First-principles data

TlCl (space group Pm-3m)
functional: DFT (r2SCAN)
static dielectric constant: 61.2
experiment: static permittivity 31.9 (table mostly at 300 K)

vanadia (V2O5) (space group P1, no. 1)
functional: DFT (r2SCAN)
static dielectric constant: 47.8
experiment: V2O5 (Pmmn): static permittivity 13.8

K2TeSe4 (space group C2/m, no. 12)
functional: r²SCAN+rVV10
static dielectric constant: 15.6

NaSi5BO12 (space group P21)
functional: r²SCAN+rVV10
static dielectric constant: 4.1

tungsten molybdenum oxide (WMoO6) (space group Pc, no. 7)
functional: DFT (r2SCAN)
static dielectric constant: 25.8

PdGe2Se4 (space group P2/m)
functional: r²SCAN+rVV10
static dielectric constant: 10.7

Li2SbO(BO3) (space group Cc, no. 9)
functional: DFT (r2SCAN)
static dielectric constant: 5.3

barium niobium gallium silicate (Ba3Ga3NbSi2O14) (space group P321, no. 150)
functional: DFT (r2SCAN)
static dielectric constant: 12.6

AgScP2S6 (space group P-31c, no. 163)
functional: r²SCAN+D4
static dielectric constant: 10.0

albite (NaAlSi3O8)
functional: DFT (r2SCAN)
static dielectric constant: 5.7
experiment: static permittivity 6.95 (low albite, 298 K)

sodium lithium antimonide (NaLi2Sb) (space group Fm-3m, no. 225)
functional: hybrid DFT (HSE06)
static dielectric constant: 15.6

Pr4O4Se3 (space group Amm2, no. 38)
functional: DFT (r2SCAN)
static dielectric constant: 20.8

BaAg2MgV2O8 (space group P-3, no. 147)
functional: DFT (r2SCAN)
static dielectric constant: 14.6

Ac2GeF2 (space group P-3m1, no. 164)
functional: DFT (r2SCAN)
static dielectric constant: 30.9

BaY2O4 (space group Pnma)
functional: DFT (r2SCAN)
static dielectric constant: 17.9

K2MoO4 (space group C2/m)
functional: r²SCAN+rVV10
static dielectric constant: 6.5
experiment: static permittivity 6.37 (at room temperature, by microwave dielectric resonance, on a polycrystal)

potassium sodium silver chloride (KNaAg2Cl4) (space group P4/mmm, no. 123)
functional: DFT (r2SCAN)
static dielectric constant: 15.1

ScTiTaO6 (space group P21/c)
functional: DFT (r2SCAN)
static dielectric constant: 29.5

LuSbO4 (space group C2/c, no. 15)
functional: DFT (r2SCAN)
static dielectric constant: 14.0

Li3AsSe4 (space group I-42m, no. 121)
functional: DFT (r2SCAN)
static dielectric constant: 7.6

mercury(II) iodate (Hg(IO3)2) (space group P21/c, no. 14)
functional: r²SCAN+rVV10
static dielectric constant: 17.3

RbNa2B3O6 (space group Cc, no. 9)
functional: DFT (r2SCAN)
static dielectric constant: 5.8

magnesium gallium iodide (MgGa2I4) (space group C2/m, no. 12)
functional: r²SCAN+rVV10
static dielectric constant: 15.1

Li2Ti6O13 (space group C2/m)
functional: hybrid DFT (HSE06)
static dielectric constant: 29.1